crystal  symmetry  system  theory  remark  result  expt.
Cl1 Co1 H1 O1  P63mc, no. 186  Fe-on-Co substitution (FeCo), 5.56% Fe doping  r²SCAN  doubtful: the run may have ended in a false, metastable or unconverged electronic or spin state  calculated widest gap near the Fermi level 1.449 eV; calculated gap between filled and empty levels 0.000 eV  -
Na1 P2 S6 Sb1  P21, no. 4  Ge-on-P substitution (GeP) (site 1 of 2), 1/8 substitution  DD-RSH-CAM  -  calculated widest gap near the Fermi level 2.041 eV; calculated gap between filled and empty levels 1.448 eV; net spin moment of the cell 1 μB; largest spin moment on one atom 0.144 μB  -
Sr3MoO6  P21/c  -  DD-PBE0  -  calculated widest gap near the Fermi level 4.448 eV; calculated gap between filled and empty levels 4.448 eV  -
CsCaI3  R-3c  neutral I interstitial, 30-atom cell  TM  doubtful: the cell, or its vacuum, may be too small for this result  calculated widest gap near the Fermi level 2.707 eV; calculated gap between filled and empty levels 0.512 eV  -
magnesium oxide  -  -  optB88-vdW  -  calculated widest gap near the Fermi level 4.953 eV; calculated gap between filled and empty levels 4.953 eV  band gap 7.7 eV (approximate)
I6 K2 La1 Rb1  R3, no. 146  neutral La-on-K antisite (LaK) (site 2 of 2), supercell of 30 atoms  PBE0  -  calculated widest gap near the Fermi level 3.585 eV; calculated gap between filled and empty levels 1.202 eV  -
Cd2Hg2Se3Te  P1  -  N12-SX  -  calculated widest gap near the Fermi level 0.369 eV; calculated gap between filled and empty levels 0.369 eV  -
Hf1 La2 O6 Sr1  R3, no. 146  neutral vacancy on the Sr sublattice (VSr), supercell of 40 atoms  GGA-PBEsol  -  calculated widest gap near the Fermi level 4.144 eV; calculated gap between filled and empty levels 0.000 eV  -
indium germanate  Fd-3m, no. 227  Ga-on-Ge substitution (GaGe), 1/8 substitution  HSE  -  calculated widest gap near the Fermi level 2.626 eV; calculated gap between filled and empty levels 0.000 eV; net spin moment of the cell 1 μB; largest spin moment on one atom 0.097 μB  undoped In2Ge2O7 (C2/m): band gap 4.43 eV
B4 Mg11 Mn1 N12  Cm, no. 8  small pair separation  GGA-PBEsol  -  calculated widest gap near the Fermi level 0.362 eV; calculated gap between filled and empty levels 0.362 eV  -
α-zinc orthovanadate  -  Re-on-vanadium substitution (Re_V), 1/4 substitution  HSE  -  calculated widest gap near the Fermi level 2.281 eV; calculated gap between filled and empty levels 1.874 eV; net spin moment of the cell 2 μB; largest spin moment on one atom 0.931 μB  undoped Zn3V2O8 (Cmce): band gap 2.96 eV (powder, UV-vis absorption edge with integrating sphere)
As1 Cd2 Ge2 P3  C2, no. 5  Si-on-As substitution (SiAs), 1/4 substitution  HSE  -  calculated widest gap near the Fermi level 0.753 eV; calculated gap between filled and empty levels 0.389 eV; net spin moment of the cell 0.999 μB; largest spin moment on one atom 0.189 μB  -